First-principles data

## D019 Ni₃Sn
r2SCAN meta-GGA results
net magnetization: 0.00 μ_B/atom

## tetragonal ordered Cs₀.₅Li₀.₅Br [P4/nmm, no. 129]
PBEsol, Reuss's bound at 300 K results
Reuss lower bound on the bulk modulus at T = 300 K from GGA-PBEsol: 12.7 GPa

## lithium niobate-type ZnGeO₃
Boltzmann equation in r2SCAN results
r2SCAN direction-averaged lattice thermal conductivity κ_L at 300 K: 10.46 W m-1 K-1

## TiOsB [P-62m]
phonons alone in PBEsol, at 300 K results
electron MFP at 300 K: 5.9 nm

## tetragonal MnSbO₄ [I4₁md, no. 109]
HSE06 hybrid DFT results
computed bandgap: 0.93 eV

## LaMgSn [I4/mmm]
r2SCAN meta-GGA results
V/N: 29.0 Å³/atom

## tetragonal BaCa₂Si [I4/mcm, no. 140]
r2SCAN meta-GGA results
V/N: 34.3 Å³/atom

## monoclinic Ho₂CrO₆ [C2/c, no. 15]
a learned potential, quasi-harmonic to first order, on a structure that the potential relaxed and DFT didn't results
direction-averaged linear CTE at 300 K (MLIP): 11.6 10⁻⁶/K
mean linear thermal expansion coefficient from 300 to 1000 K predicted by a machine-learning potential: 12.7 10⁻⁶/K
average Grüneisen parameter at 300 K from a machine-learning potential: 1.74
(∂P/∂T)_V at 300 K from a machine-learned interatomic potential: 4.56 MPa/K

## cubic Ag₃AsO₄ [P-43n, no. 218]
HSE06 hybrid DFT results
computed bandgap: 1.25 eV
measured: band gap 1.6 eV (powder)

## orthorhombic PbSn₂GeS₄ [Pmc2₁, no. 26]
r2SCAN meta-GGA results
V/N: 25.2 Å³/atom

## rhombohedral BaAgCoF₆ [R3, no. 146], non-spin-polarized
r2SCAN+U results
density: 5.61 g/cc

## tetragonal K₂SrTa₂O₇ [I4/mmm, no. 139]
a calculation of effective masses (r2SCAN on HSE06's structure, without spin-orbit coupling) results
m_h* along the heaviest direction: 43.86 mₑ
splitting between the top two valence bands at the VBM: 0.04 eV
smallest splitting between the lowest and next conduction bands near the conduction band minimum: 0.10 eV
smallest separation ΔE_min to the next band for near-edge hole states: 0.00 eV

## monoclinic LiLu₂CuTe₄ [P2₁/m, no. 11]
HSE06 hybrid DFT results
computed E_g (direct): 1.38 eV

## orthorhombic LiNiAs [Pnma, no. 62]
r2SCAN meta-GGA results
hyperbolic bandwidth: 0.00 eV
C*: 8
perceptual lightness L*: 78
red–green coordinate a*: 1
CIELAB b*: 8
minimum plasma frequency over polarization directions: 2.73 eV

## bixbyite Sc₂O₃
the Bethe-Salpeter equation (on r2SCAN's bands) results
Bethe-Salpeter binding energy E_b of the first singlet exciton: 0.510 eV
first bright exciton energy above S_1: 327 meV
energy difference ΔE between the first non-dark singlet state and the lowest singlet state: 293 meV
total oscillator strength per unit volume of the lowest-energy bright exciton: 0.23 per nm³
oscillator strength of the first bright exciton along its strongest polarization direction: 0.2 per nm³
singlet–triplet energy gap ΔE_ST: 26.0 meV

## monoclinic Zn₂(NH₂)F₃ [Cm, no. 8]
HSE06 hybrid DFT results
computed bandgap: 5.11 eV

## orthorhombic MoO₃·H₂O [Cmc2₁, no. 36]
r2SCAN+rVV10 results
remark: without LO-TO splitting
ω_max(Γ): 3484 cm⁻¹

## monoclinic Sn₃SeS₂ [P2₁, no. 4]
HSE06 hybrid DFT results
computed E_g (direct): 1.56 eV
density: 5.14 g/cc

## Mn2Ga2O7 [Fd-3m]
r2SCAN+U results
net magnetization: 0.55 μ_B/atom

## NiGeS [P213]
r2SCAN meta-GGA results
density: 6.11 g/cc
cohesive energy: 4.22 eV/atom

## orthorhombic InCl [Cmcm, no. 63]
r2SCAN+rVV10, averaged at 300 K results
average hole effective mass: 0.36 mₑ

## CaNiGa2 [Cmcm]
r2SCAN meta-GGA results
r2SCAN square-wire resistivity ρ (w = 8 nm, T = 300 K): 22.8 μΩ·cm

## SnI2 [P-3m1]
r2SCAN, averaged at 300 K results
average hole effective mass: 0.79 mₑ

## orthorhombic TlPbAcCl₆ [Imm2, no. 44]
r2SCAN+rVV10 results
static dielectric constant ε_0: 16.1